{"compound": "Be2ZnS3", "space_group": "Fdd2", "method": "r²SCAN's bands fitted to HSE06's (with spin-orbit coupling)", "band gap of the bands used, in HSE06 with spin-orbit coupling [eV]": 4.05}
{"compound": "Mg2GeSiP4", "space_group": "I-4", "method": "r²SCAN, Reuss's bound at 300 K", "Reuss bulk modulus at 300 K by r2SCAN [GPa]": 72.5}
{"compound": "Ag2GeSe2S", "space_group": "Cmc21", "method": "r²SCAN's bands fitted to HSE06's (with spin-orbit coupling)", "band gap of the bands used, in HSE06 with spin-orbit coupling [eV]": 1.17}
{"compound": "V2As24O41", "space_group": "P222", "method": "r2SCAN", "remark": "without LO-TO splitting", "highest zone-center phonon frequency [cm⁻¹]": 824}
{"compound": "TaHoCa2O6(010) slab", "space_group": "P21/c", "method": "r2SCAN", "surface energy [J/m²]": 1.3}
{"compound": "CaGe2", "space_group": "P63mc", "method": "r2SCAN", "formation energy [eV per atom]": -0.6}
{"compound": "La3InTe6", "space_group": "Cmc21", "method": "HSE06", "calculated least direct gap [eV]": 1.70, "calculated band gap with spin-orbit coupling [eV]": 1.35}
{"compound": "Sc3SiN", "space_group": "Cmcm", "method": "r2SCAN", "density [g/cm³]": 3.58, "energy above competing phases [meV/atom]": 72, "cohesive energy [eV/atom]": 5.55, "states at Fermi level [per eV per atom]": 0.58}
{"compound": "ZnSrBaP2(011) slab", "space_group": "Cmc21", "method": "r²SCAN+rVV10", "remark": "may be polar", "surface energy [J/m²]": 0.9}
{"compound": "HgAg2GeSe4", "space_group": "I-42m", "method": "HSE06", "calculated least direct gap [eV]": 0.50}
{"compound": "Ga4HgAs4S", "space_group": "Cm", "method": "r²SCAN, static, by perturbation theory", "powder-averaged static d [pm/V]": 109.79, "largest static d for like polarisations [pm/V]": 162.78}
{"compound": "NiSc", "space_group": "Pm-3m", "lab value": "volume = 15.94 Å³/atom (diffraction)", "method": "r2SCAN", "volume [Å³ per atom]": 16}
{"compound": "Al2Zn3S6", "space_group": "R3", "method": "r2SCAN", "lattice thermal conductivity along a at 300 K by the Boltzmann equation in r2SCAN [W/(m K)]": 11.44, "lattice thermal conductivity along b at 300 K by the Boltzmann equation in r2SCAN [W/(m K)]": 11.44, "lattice thermal conductivity along c at 300 K by the Boltzmann equation in r2SCAN [W/(m K)]": 10.64, "free path beyond which half of the heat is carried at 300 K by the Boltzmann equation in r2SCAN [nm]": 229.5, "mean lattice thermal conductivity with one isotope of each element at 300 K by the Boltzmann equation in r2SCAN [W/(m K)]": 11.41, "share of the heat-carrying phonons' scattering that is by four-phonon collisions at 300 K by the Boltzmann equation in r2SCAN [%]": 9.1}
{"compound": "Ba6ZrO8", "space_group": "Fm-3m", "system": "(111) surface", "method": "r²SCAN+rVV10", "surface energy [J/m²]": 0.8}
{"compound": "Sr3Pd3Cd", "space_group": "Cmcm", "method": "r2SCAN", "shear modulus [GPa]": 20, "Young's modulus [GPa]": 54}
{"compound": "double perovskite LuBa2SbO6", "method": "r2SCAN", "lattice thermal conductivity along a at 300 K by the Boltzmann equation in r2SCAN [W/(m K)]": 5.67, "lattice thermal conductivity along b at 300 K by the Boltzmann equation in r2SCAN [W/(m K)]": 5.67, "lattice thermal conductivity along c at 300 K by the Boltzmann equation in r2SCAN [W/(m K)]": 5.67, "free path beyond which half of the heat is carried at 300 K by the Boltzmann equation in r2SCAN [nm]": 12.0, "mean lattice thermal conductivity with one isotope of each element at 300 K by the Boltzmann equation in r2SCAN [W/(m K)]": 5.68, "share of the heat-carrying phonons' scattering that is by four-phonon collisions at 300 K by the Boltzmann equation in r2SCAN [%]": 17.4}
{"compound": "Pt6Ca2As3(11-20) slab", "space_group": "P-62m", "method": "r2SCAN", "surface energy [J/m²]": 1.1}
{"compound": "MoSi2-type Al2Os", "method": "r²SCAN with independent particles and HSE06's gap, at 589 nm", "birefringence at 589 nm, if that lies below the direct gap": 0.162, "refractive index at 589 nm, if that lies below the direct gap": 4.10}
{"compound": "RhLaGe2(001) slab", "space_group": "Cmcm", "method": "r2SCAN", "surface energy [J/m²]": 1.1}
{"compound": "Al4Mo", "space_group": "Cm", "method": "anisotropic Eliashberg theory in r²SCAN", "superconducting temperature by anisotropic Eliashberg theory in r2SCAN, with any correction for spin-orbit coupling [K]": 0.6}
{"compound": "Sm2Ge2O7", "space_group": "C2/m", "method": "HSE06", "electronic permittivity": 3.17, "lowest optical vibration at Γ [cm⁻¹]": 68, "highest vibration at Γ, with the longitudinal shift [cm⁻¹]": 988}
{"compound": "In2BaAs2", "space_group": "P2/m", "system": "temperature: 300, bands: hse06, carriers: electrons, doping: 18", "method": "r²SCAN's bands fitted to HSE06's (with spin-orbit coupling)", "band gap of the bands used, in HSE06 with spin-orbit coupling [eV]": 0.61}
{"compound": "Bi2SnTe4", "space_group": "R-3m", "method": "optB86b-vdW", "remark": "without spin-orbit coupling", "calculated band gap [eV]": 0.3}
{"compound": "hexagonal PdTe", "lab value": "density = 9.18 g/cm³ (kotulskite, nickeline type), cohesive energy = 3.24 eV per atom (heats of formation)", "method": "r²SCAN+rVV10", "density [g/cm³]": 9.04, "energy above competing phases [meV/atom]": 15, "cohesive energy [eV/atom]": 3.81, "states at Fermi level [per eV per atom]": 0.52}